crystal; symmetry; observed; method; result
InCeOSe2; #129; -; DFT-HSE06; computed Eg 0.0 eV
B2 CoZr; -; formation enthalpy -71.6 kJ/mol (298 K, direct synthesis calorimetry); DFT-r2SCAN; enthalpy of formation -0.3 eV per atom